First-principles data

GGA-PBEsol gives chalcopyrite silver aluminum telluride (pressure: 3 GPa) a volume of 28.5 Å3/atom. Experimentally, AgAlTe2 (I-42d) at ambient pressure has a volume of 29.31 Å³/atom (diffraction). GGA-PBEsol gives hexagonal La2O3 (space group P-3m1) (+2% uniaxial strain along [11-20]) a lattice constant a of 3.892 Å, a c of 6.008 Å, a density of 6.763 g/cm^3, an average distance from each atom to its closest neighbor of 2.408 Å, a shortest La–X distance (X in the first shell) of 2.354 Å and a longest La bond length in the first coordination shell of 2.739 Å. In the lab, unstrained La2O3 (P-3m1) shows a density of 6.51 g/cm³ (approximate). In the lab, unstrained La2O3 (hexagonal, P-3m1) shows a = 3.937, c = 6.13 Å. r²SCAN gives Ti2Ta2Ru2Co3Ni3 (space group P1, No. 1) a formation energy per atom of -0.19 eV atom⁻¹. SevenNet-0 (machine-learned potential) gives La6GePb2 (space group Amm2, No. 38) (remark: doubtful) a volume of 33.7 Å3/atom. r²SCAN predicts that Au3Si (space group Pm-3m, No. 221) has a formation energy per atom of 0.26 eV atom⁻¹. r²SCAN predicts that FeCo3Ge (space group Cmcm) (at 6 GPa) has a total magnetic moment per atom of 1.49 Bohr magnetons per atom. GGA-PBEsol gives Z-phase NbCrN (ε_[110] = +0.5%, uniaxial) a D(E) averaged from about 0.2 eV below to about 0.2 eV above EF of 0.385 states/eV per atom, an E_strain of 0.511 meV per atom and a stress along the uniaxial loading direction (positive for tension) of 3.255 GPa. r²SCAN gives Ba4Cu2Au (space group P-1, No. 2) (ordered, space group P-1) a density of 5.326 g/cm^3, an average distance from each atom to its closest neighbor of 2.912 Å, a lattice constant a of 8.061 Å, a cell length b of 8.264 Å and a c of 9.721 Å. HSE06+D3 predicts that As4Te3S3 (space group Cm) (+2.4% biaxial strain in the (001) plane) has a volume of 26.2 Å3/atom. r²SCAN gives 36H-silicon carbide (space group P3m1, No. 156) (ε_[0001] = +1.5%, uniaxial) a volume of 10.5 Å3/atom. Measurements on unstrained SiC (P3m1) find a volume of 10.33 Å³/atom (diffraction). r²SCAN gives Cu2Sc2SiGeSe8 (space group C2, No. 5) an average distance from the Sc site to its 4 nearest neighbors of 2.594 Å. SevenNet-l3i5 (machine-learned potential) gives ScMnSi (space group P4/nmm, No. 129) a modulus of rigidity (Hill average) of 28.23 GPa, a polycrystalline Young's modulus (Hill) of 77.94 GPa, an elastic stiffness constant C11 of 111.1 GPa, an elastic stiffness constant C12 of 100.9 GPa, an elastic stiffness constant C13 of 94.42 GPa and an elastic stiffness constant C33 of 207.1 GPa. HSE06+D3 gives InGaSe2 (space group P3m1, No. 156) a computed direct gap Eg,dir of 1.353 eV, a modulus of rigidity (Hill average) of 12.86 GPa, a polycrystalline Young's modulus (Hill) of 31.60 GPa, an elastic stiffness constant C11 of 72.31 GPa, an elastic stiffness constant C12 of 15.44 GPa and an elastic stiffness constant C13 of 3.34 GPa. PBEsol+DMFT gives Mn2Ir2Co2GaSi (space group P-4m2, No. 115) (-0.75% biaxial strain parallel to (001)) a maximum long-time d-shell magnetic moment in the paramagnetic phase of 3.560 Bohr magnetons and an instantaneous d-shell moment (maximum over sites) of 3.718 Bohr magnetons. GFN1-xTB (tight binding) gives zirconium triselenide (space group P2_1/m, No. 11) (sheared by +1.5% between the [010] and [100] axes) (remark: doubtful: it relaxed to a cell whose proportions differ from the given one's by over 8%) an E_strain of 0.414 meV per atom and a shear stress component of 0.374 GPa. MACE-MPA-0 (machine-learned potential) gives Ca2YSe3 (space group P-3m1, No. 164) a lowest optical phonon frequency at Γ (imaginary shown as negative) of 85.18 cm^-1. PBEsol+DMFT gives CoRu2Cu (space group P4/mmm, No. 123) a maximum long-time d-shell magnetic moment in the paramagnetic phase of 0.533 Bohr magnetons, an instantaneous d-shell moment (maximum over sites) of 1.600 Bohr magnetons and a mass enhancement factor of 1.575. MACE-MPA-0 (machine-learned potential) predicts that silver indium telluride (space group P3m1, No. 156) ((0001) biaxial strain, ε∥ = +1.6%, ε⊥ = 0) has an E_strain of 4.108 meV per atom and an average in-plane stress (σxx + σyy)/2 (tensile > 0) of 1.131 GPa. LDA gives Hf3Zr3NiSb2 (space group P-62m, No. 189) a D(E) averaged from about 0.2 eV below to about 0.2 eV above EF of 0.731 states/eV per atom. rev-vdW-DF2 gives Pb5GeO8 (space group P-1, No. 2) (+1% biaxial strain parallel to (001)) an electron band mass of 1.50 m_e. HSE06 gives Ba2TaTiO6 (space group P4/mmm, No. 123) (remark: without LO-TO splitting) an ω_max(Γ) of 601 cm^-1. LDA predicts that aluminum tetraoxycarbide (space group Cmc2_1, No. 36) has a computed direct gap Eg,dir of 3.988 eV. rVV10 gives C14H8N2Se3 (space group Pca21) a volume of 12.0 Å3/atom. As measured, C14H8N2Se3 (Pca21) has a volume of 12.67 Å³/atom (296 K, diffraction). GGA-PBEsol predicts that Ir7Ni2 (space group P-31m, No. 162) has an elastic stiffness constant C33 of 655.8 GPa, an elastic stiffness constant C44 of 166.6 GPa, a VRH Poisson's ratio of 0.270, a longitudinal wave velocity of the polycrystalline aggregate of 5.471 km/s, an aggregate shear-wave velocity VS of 3.073 km/s and an elastic-constant Debye temperature TD of 428.9 K. GGA-PBEsol gives K3SeO4F (space group I4/mcm, No. 140) a volume of 16.7 Å3/atom. GGA-PBEsol gives BaSiSb2O8 (space group C2/m, No. 12) (lattice fixed to that of BaSiP2O8) an electron band mass of 0.37 m_e. GGA-PBEsol predicts that dicobalt boride (space group I4/mcm, No. 140) (pressure: 7.5 GPa) has a volume of 8.2 Å3/atom. In the lab, Co2B (I4/mcm) at ambient pressure shows a volume of 8.85 Å³/atom (diffraction). GGA-PBEsol predicts that Mn4GeTe5 (space group R-3m, No. 166) (remark: not the ground state) has a total magnetic moment per atom of 1.79 Bohr magnetons per atom. EAM (force field) gives Mo6PtNi2 (space group P-3m1, No. 164) an incompressibility of 108 GPa. r²SCAN predicts that MoFeGa (space group Imm2, No. 44) (parallel (FM) spin order) has a D(E) averaged from about 0.4 eV below to about 0.4 eV above EF of 0.653 states/eV per atom, a spin polarization near the Fermi level of -11.91 % and a highest spin moment of any atom of 2.129 Bohr magnetons. AM05 predicts that ruthenium dioxide (space group P4_2/mnm, No. 136) has a volume of 10.3 Å3/atom. As measured, it has a volume of 10.45 Å³/atom (diffraction). r²SCAN+D3(BJ)-ATM predicts that C6H5NO3 (space group P2_1/m, No. 11) (pressure: 4 GPa) has an electron band mass of 1.44 m_e.